Calculated properties

Calculations on triclinic AgCuB2Se4 [P-1] with r²SCAN yield a mass density of 5.309 g/cc, a mean nearest-neighbour (NN) spacing of 2.088 angstrom, an a-axis length of 4.072 angstrom, a b lattice parameter of 6.211 angstrom, a c of 6.742 angstrom and a mean bond length at the Cu site for 4-fold coordination of 2.407 angstrom.
Calculations on triclinic ordered AgHgPSe1.5S2.5 [P1] with r²SCAN yield a mass density of 5.425 g/cc, a mean nearest-neighbour (NN) spacing of 2.241 angstrom, an a-axis length of 6.453 angstrom, a b lattice parameter of 6.580 angstrom, a c of 7.758 angstrom and a mean nearest-neighbour (NN) separation for sulfur of 2.055 angstrom.
Calculations on cubic IrZrSb [F-43m] with r²SCAN yield a mass density of 10.60 g/cc, a mean nearest-neighbour (NN) spacing of 2.742 angstrom, an a-axis length of 6.331 angstrom and an average distance from the Zr site to its 4 nearest neighbors of 2.742 angstrom. Measurements on IrZrSb (F-43m) find a = 6.292 Å (polycrystal, 295 K, X-ray diffraction).
With r²SCAN, we obtain for rhombohedral ordered HgS0.375Se0.625 [R3m] a mass density of 7.712 g/cc, a mean nearest-neighbour (NN) spacing of 2.618 angstrom, an a-axis length of 4.302 angstrom, a c of 84.44 angstrom and an average distance from the Hg site to its 4 nearest neighbors of 2.637 angstrom.
With r²SCAN, we obtain for trigonal Hg6SSe4Te [P3m1] a mass density of 7.762 g/cc, a mean nearest-neighbour (NN) spacing of 2.663 angstrom, an a-axis length of 4.385 angstrom, a c of 21.57 angstrom and an average distance from the Hg site to its 4 nearest neighbors of 2.691 angstrom.
With r²SCAN, we obtain for Ru2ZnAl3 [Cmmm] a mass density of 7.122 g/cc, a mean nearest-neighbour (NN) spacing of 2.560 angstrom, an a-axis length of 4.174 angstrom, a b lattice parameter of 12.66 angstrom, a c of 3.074 angstrom and an average distance from the Zn site to its 14 nearest neighbors of 2.785 angstrom.
With r²SCAN, we obtain for cubic AgBa2As [Fm-3m] a mass density of 5.866 g/cc, a mean nearest-neighbour (NN) spacing of 3.478 angstrom, an a-axis length of 8.031 angstrom and an average distance from the Ba site to its 8 nearest neighbors of 3.478 angstrom.
With r²SCAN, we obtain for orthorhombic AlGa2P3 [C222_1] a mass density of 3.525 g/cc, a mean nearest-neighbour (NN) spacing of 2.364 angstrom, an a-axis length of 5.461 angstrom, a b lattice parameter of 16.39 angstrom, a c of 5.462 angstrom and an average distance from the P site to its 4 nearest neighbors of 2.365 angstrom.
Calculations on Ca2MgGa3 [R-3m] with r²SCAN yield a mass density of 4.003 g/cc, a mean nearest-neighbour (NN) spacing of 2.972 angstrom, an a-axis length of 5.758 angstrom, a c of 13.59 angstrom and an average distance from the Ga site to its 6 nearest neighbors of 2.856 angstrom.
Calculations on trigonal Na6OTe2 [P-3m1] with r²SCAN yield a mass density of 3.250 g/cc, a mean nearest-neighbour (NN) spacing of 2.488 angstrom, an a-axis length of 6.813 angstrom, a c of 5.200 angstrom and an average distance from the Na site to its first coordination shell of 2.270 angstrom.
Calculations on orthorhombic Al2KF7 [Cmmm] with r²SCAN yield a mass density of 3.370 g/cc, a mean nearest-neighbour (NN) spacing of 1.912 angstrom, an a-axis length of 5.935 angstrom, a b lattice parameter of 10.40 angstrom, a c of 3.608 angstrom and an average distance from the Al site to its 7 nearest neighbors of 1.914 angstrom.
Calculations on TiNb2GaC3 [R3m] with r²SCAN yield a mass density of 6.609 g/cc, a mean nearest-neighbour (NN) spacing of 2.125 angstrom, an a-axis length of 3.175 angstrom, a c of 29.31 angstrom and an average distance from the Ga site to its 6 nearest neighbors of 2.248 angstrom.
Calculations on tetragonal Ga2Te3 [I4_1md] with r²SCAN yield a mass density of 4.853 g/cc, a mean nearest-neighbour (NN) spacing of 2.603 angstrom, an a-axis length of 7.747 angstrom, a c of 11.91 angstrom and a mean bond length at the Te site for 2-fold coordination of 2.633 angstrom. In the lab, Ga2Te3 (α, F-43m) shows a density of 5.57 g/cm³ (300 K).
With r²SCAN, we obtain for CsMgSbBr6 [P312] a mass density of 3.501 g/cc, a mean nearest-neighbour (NN) spacing of 2.809 angstrom, an a-axis length of 7.103 angstrom, a c of 8.233 angstrom and an average distance from the Mg site to its 6 nearest neighbors of 2.689 angstrom.
With r²SCAN, we obtain for BaGaInS4 [P4/nbm] a mass density of 3.968 g/cc, a mean nearest-neighbour (NN) spacing of 2.487 angstrom, an a-axis length of 7.775 angstrom, a c of 6.231 angstrom and an average distance from the Ba site to its 8 nearest neighbors of 3.347 angstrom.
With r²SCAN, we obtain for cubic SnAgLu2 [Fm-3m] a mass density of 10.25 g/cc, a mean nearest-neighbour (NN) spacing of 3.119 angstrom, an a-axis length of 7.203 angstrom and an average distance from the Lu site to its 8 nearest neighbors of 3.119 angstrom.